Formula  Space group  System  Theory  Remark  Result  experiment
W2V5N7 (tungsten vanadium nitride)  P-6m2, #187  -  PET-OMat-S (machine-learned potential)  -  bulk modulus B 346 GPa  -
Ga2AlPAs2  Imm2, #44  ε_[001] = +1.2%, uniaxial  DFT-PBE  -  mean atomic volume 22.8 Å³/atom  -
La3Si2 (lanthanum silicide)  P4/mbm, #127  -  DFT-PBE  doubtful: it includes the strain energy of another functional's geometry  formation energy from the elements -0.63 eV per atom  -
Hf3NbTi2N6  C2/m  -  LAK  -  D(E) averaged from about 0.4 eV below to about 0.4 eV above EF 0.409 states/eV per atom  -
Ba2Si  Fm-3m  -0.75% biaxial strain in the (001) plane  DFT-PBEsol  -  mean atomic volume 39.6 Å³/atom  -
HfCrN (hafnium chromium nitride)  Cmmm, #65  sheared by +1.12% between the [100] and [001] axes  DFT-PBE  -  D(E) averaged from about 0.2 eV below to about 0.2 eV above EF 0.821 states/eV per atom; degree of spin polarisation around EF 9.97 %; maximum spin magnetic moment on a single atom 0.783 Bohr magnetons; elastic strain energy 0.534 meV per atom; shear stress component 1.222 GPa  -
Ta2NbMoP4 (tantalum niobium molybdenum phosphide)  P3m1, #156  +4.5% (0001) biaxial strain, out-of-plane dimension fixed  DFT-PBEsol  -  calculated energy gap 0.00 eV  -
zinc-blende ZnS  F-43m, #216  ε_[111] = +1%, uniaxial  DFT-PBEsol  -  elastic strain energy 0.633 meV per atom; uniaxial stress (tension positive) 1.212 GPa  -
MnFePtNi intermetallic  Pmmm, #47  ε_[100] = +2.4%, uniaxial  DFT-PBE  -  maximum first-shell bond length around manganese 2.654 angstrom; average strain perpendicular to the loading direction -1.037 %  -
InGa3B4O12  R32, #155  -  MACE-MPA-0 (machine-learned potential)  -  modulus of rigidity (Hill average) 71.14 GPa; VRH-averaged elastic modulus E 187.2 GPa; C11 352.0 GPa; C12 154.6 GPa; C13 83.16 GPa; C33 232.5 GPa  -
MoSTe  Cm, #8  -  GW (G₀W₀@PBEsol)  -  calculated energy gap 0.99 eV  -
SnPbSSe  Pm, #6  -  DFT-r2SCAN  doubtful: it includes the strain energy of another functional's geometry  formation energy from the elements -0.55 eV per atom  -
Sc2InAlO6 (scandium indium aluminum oxide)  R3, #146  54% unlike-species pairs, R3 ordering  rSCAN  doubtful: it includes the strain energy of another functional's geometry  formation energy from the elements -3.20 eV per atom  -
HfTiVN3  P3m1  at 16 GPa  DFT-r2SCAN  -  D(E) averaged from about 0.2 eV below to about 0.2 eV above EF 0.455 states/eV per atom  -
Na2ScBiSb  P4/nmm  -  PET-OMat-S (machine-learned potential)  without LO-TO splitting  highest phonon wavenumber at q = 0 (without LO–TO splitting) 191 cm^-1  -
Nb2Mo2Se5Te3  Pm, #6  ε_[001] = +1.6%, uniaxial  r²SCAN+rVV10  doubtful: the cell may not be fully relaxed  D(E) averaged from about 0.4 eV below to about 0.4 eV above EF 0.391 states/eV per atom; elastic strain energy 2.060 meV per atom; uniaxial stress (tension positive) 0.494 GPa  -
ZrCd2  I4/mmm  +1.5% biaxial strain in the (001) plane  DFT-PBEsol  -  unit cell dimension a 3.165 angstrom; c 12.40 angstrom; ρ 8.452 g/cc; mean nearest-neighbour distance 3.023 angstrom; shortest Zr–X distance (X in the first shell) 3.069 angstrom; maximum first-shell bond length around zirconium 3.165 angstrom  -
CaMg2Sb2 (calcium magnesium antimonide)  P-3m1, #164  ε_[11-20] = -0.5%, uniaxial  PET-OMAD-S+D3(BJ) (machine-learned potential)  -  mean atomic volume 26.3 Å³/atom  unstrained CaMg2Sb2 (P-3m1): volume = 28.51 Å³/atom (diffraction)
Y2OSe2  -  2D slab, fixed Bi2OSe2 cell  DFT-PBE  -  CBM depth below vacuum 4.30 eV  -
fcc Fe  -  -  DFT-r2SCAN  -  mean atomic volume 12.1 Å³/atom  volume = 11.89 Å³/atom (diffraction)
Hf3Co3GeSi2  P-62m, #189  -  SevenNet-0 (machine-learned potential)  -  frequency of the lowest Γ-point optical mode (negative values denote imaginary frequencies) 89.43 cm^-1  -
B2 AuMg  -  -  PET-OMat-S (machine-learned potential)  -  speed of sound (longitudinal, polycrystalline) 3.489 km/s; aggregate shear-wave velocity VS 1.787 km/s; elastic-constant Debye temperature TD 227.2 K  -
HfGeO4  I41/a  at 10 GPa  DFT-PBEsol  -  electron band mass 0.75 m_e  -
zinc-blende MnN  -  ε_biax = -1% in the (110) plane  PET-OMat-S (machine-learned potential)  without LO-TO splitting  highest phonon wavenumber at q = 0 (without LO–TO splitting) 560 cm^-1  -